HSEsol run on TaIr (P4/mmm) finished: elastic Debye temperature θD = 336.4 K
PBEsol run on InGa3N2As2 (R3m) finished: elastic Debye temperature θD = 287.4 K
PET-OMAD-S (machine-learned potential) run on hcp Pb, C2/m starting geometry finished: elastic Debye temperature θD = 88.37 K; vs lab value: Pb (Fm-3m): Debye temperature 105 K (compiled low-temperature limit)
PBEsol run on PbSiS4 (I-4) finished: elastic Debye temperature θD = 174.3 K
optPBE-vdW run on Ge3C (P-4m2) finished: elastic Debye temperature θD = 429.6 K
PBEsol run on Mg4ZnO5 (R-3m) finished: elastic Debye temperature θD = 778.9 K
HSE06 run on Lu2Ge2O7 (C2/m) finished: elastic Debye temperature θD = 407.3 K
SevenNet-0 (machine-learned potential) run on Ga2Al3P4As (Imm2) finished: elastic Debye temperature θD = 372.2 K
PET-OMat-S (machine-learned potential) run on CdHg3Sb4As4 (R3m) (remark: doubtful: it relaxed to a cell whose proportions differ from the given one's by over 8%) finished: elastic Debye temperature θD = 121.2 K
r2SCAN run on SrLaIr4Ge4 (Cmmm) finished: elastic Debye temperature θD = 328.8 K
PET-OMAD-S (machine-learned potential) run on SrCa3Au4Sb4 (Fmm2) finished: elastic Debye temperature θD = 203.4 K
LDA run on Mg2HgZnSe4 (Pmm2) finished: elastic Debye temperature θD = 211.7 K
PBEsol run on BaSrAg2Te2F2 (P4mm) finished: elastic Debye temperature θD = 206.7 K
PBEsol run on CdHgZnTe3 (Pmm2) finished: elastic Debye temperature θD = 167.6 K
PBEsol run on Al4As3Bi (Amm2) finished: elastic Debye temperature θD = 310.2 K
HSEsol run on Al4N3P (P3m1) finished: elastic Debye temperature θD = 767.0 K